DFT results

Calculations on Sc15Pd4Al5 (R3m) with r²SCAN yield a ΔE_f of -0.53 eV/atom. Calculations on ordered HfGa₀.₅Al₀.₅ (#12) with r²SCAN yield a current spin polarisation (positive for majority spin) of 0.00 %, a ħω_p (minimum over directions) of 2.19 eV, a max. eigenvalue of the ω_p tensor of 3.86 eV, a resistivity–mean free path product of 21.3 10⁻¹⁶ Ω m², a product of bulk resistivity and mean free path along the most favourable axis of 13.7 10⁻¹⁶ Ω m² and a resistivity–mean free path product along the least favorable axis of 42.8 10⁻¹⁶ Ω m². Calculations on Hf₇Hg₂H (#139) with r²SCAN yield an average volume per atom of 19.9 Å³/atom. Calculations on Al8O7Cl8 (Pmm2) with r2SCAN+rVV10 yield a ΔE_f of -2.50 eV/atom. Calculations on Ag2MgI4 (I-4) with r2SCAN+rVV10 yield a K_0 of 19 GPa. Calculations on ordered Ge₀.₀₇₅Si₀.₉₂₅C (#8) with r2SCAN+rVV10 yield a crystal density of 3.46 g/cm^3, an energy relative to competing phases of 28 meV atom⁻¹ and an atomization energy per atom of 6.51 eV/atom. With r²SCAN, we obtain for the (001) surface of TaMoN (P4/nmm) a surface energy σ of 1.43 J m-2. Calculations on CuSO₃F (#12) with r²SCAN yield an average volume per atom of 14.4 Å³/atom. Calculations on Gd₁₅TiSi₈O₄₀ (#1) with r²SCAN yield an average volume per atom of 12.8 Å³/atom. With r2SCAN+rVV10, we obtain for GeNb₂Te₄ (001) (#12) a surface energy σ of 0.20 J m-2. With r2SCANh, we obtain for Mg₂₃SnW₇MoO₄₈ (#1) an average volume per atom of 10.2 Å³/atom. When MgZnO2 (alloy, P63mc) is measured, the band gap is 4.5 eV (film). Calculations on MgZnO2 (Pna21) with HSE06 yield a calculated minimum vertical gap between the valence and conduction bands of 3.92 eV. With r²SCAN, we obtain for the (20-21) surface of Lu2O2S (P63/mmc) (remark: may be polar) a surface energy σ of 1.32 J m-2. Calculations on Hf2Nb2Ge2C3 (P-3m1) with r²SCAN yield an average volume per atom of 14.0 Å³/atom. Calculations on Ni₇Te (#87) with r²SCAN yield a ΔE_f of 0.01 eV/atom. With r2SCAN+rVV10, we obtain for Ca2MgSn2S5 (R-3m) an average volume per atom of 22.6 Å³/atom.